1. Li4BaSb2 [R-3m], [0001], [11-20] shear strain component = +6.75%: TASK median optical transition energy 4.810 eV
2. ordered Hf0.25Zr0.75N [C2/m], [100] axis strained uniaxially by +1.5%: vdW-DF2 atomic volume 13 Å³ per atom
3. Hg2Zn3Se2STe2 [P1], Cm order with 54% unlike pairs: PBEsol calculated energy gap 0.0 eV
4. Hf2S (dihafnium sulfide) [P6_3/mmc], [0001], [11-20] shear strain component = +1.5%: r²SCAN+SOC density of states within about 0.2 eV of the Fermi energy 0.445 states/eV per atom
5. Zr3TiS4Se4 [P3m1], under 1 GPa pressure: BEEF-vdW density of states within about 0.4 eV of the Fermi energy 0.261 states/eV per atom
6. AgTiB [P-3m1]: PBEsol calculated energy gap 0.0 eV
7. BiCrCl6 [C2]: r²SCAN+rVV10 net magnetic moment μ 0.4 Bohr magnetons per atom
8. PuNaCO5 [P6_3/mmc], (11-20) plane strained biaxially by +2.4%: PBEsol calculated energy gap 0.7 eV
9. MnAg2SiSSe3 [Cm]: HSE06 largest on-site spin moment 4.449 Bohr magnetons
10. SbNiH6 [R-3], under 3 GPa pressure: PBEsol atomic volume 8 Å³ per atom
11. In4Fe3Mn [P4/mmm]: optPBE-vdW atomic volume 17 Å³ per atom
12. CuInSn2O6 [R3], -2% uniaxial strain along [11-20]: OFR2 (remark: doubtful: the average over energy may be far from the value at the Fermi level itself, and can even change the other way) density of states within about 0.2 eV of the Fermi energy 0.613 states/eV per atom
13. CuSiO3 (copper metasilicate) [R3c]: MACE-MPA-0 (machine-learned potential) atomic volume 9 Å³ per atom [experiment: CuSiO3 (R-3): volume = 15.50 Å³/atom (diffraction)]
14. ordered Al0.5Ga1.5Te3 [R-3]: PBEsol ΔEf -0.2 eV/atom
15. cubic VSrO3 [Pm-3m], [110] axis strained uniaxially by +1%: CHGNet 0.3.0 (machine-learned potential) atomic volume 12 Å³ per atom [experiment: unstrained VSrO3 (Pm-3m): volume = 11.32 Å³/atom (diffraction)]
16. SnCoNb [P-62m]: r2SCAN mass density 9.233 g/cm^3, avg. NN distance rNN 2.562 Å, lattice parameter along the a axis 6.724 Å, unit-cell edge length c 3.728 Å, ⟨d⟩ from the Nb site to its 11 NNs 2.878 Å [experiment: SnCoNb (half-Heusler, F-43m): density = 8.51 g/cm³ (polycrystal, 99.86% dense, spark plasma sintered, Archimedes)]
17. In2O3 [Cmc21], -1.5% biaxial strain in the (001) plane: r2SCAN E_strain 2.677 meV atom⁻¹, mean in-plane normal stress in the tension-positive convention -1.462 GPa
18. MgCaSi2P4 [I-4]: PET-MAD-S 1.6+D3(BJ) (machine-learned potential) min. optical phonon freq. at Γ (imag. as negative) 99.00 1/cm
19. ordered Si1.5Sn0.5C [P3m1]: HSE06 min. optical phonon freq. at Γ (imag. as negative) 68.06 1/cm
20. MnBi2O6 [P-31m]: MS2 (remark: not the ground state) net magnetic moment μ 0.3 Bohr magnetons per atom
21. Ga2Te5 (digallium pentatelluride) [I4/m], [100] axis strained uniaxially by +2%: LDA (remark: doubtful) conduction-band effective mass 0.18 mₑ
22. UNI, two-dimensional structure: PBEsol lattice parameter along the a axis 3.847 Å, avg. NN distance rNN 2.598 Å, thickness between the outermost atoms 6.098 Å
23. Lu2Ba3S6 [I4/mmm]: MACE-MPA-0 (machine-learned potential) min. optical phonon freq. at Γ (imag. as negative) -39.51 1/cm
24. MoPd [Pmma], +3% biaxial strain in the (100) plane: PBEsol density of states within about 0.2 eV of the Fermi energy 0.848 states/eV per atom, Fermi velocity averaged over the Fermi surface 3.436 10⁵ m/s, E_strain 36.60 meV atom⁻¹, mean in-plane normal stress in the tension-positive convention 12.34 GPa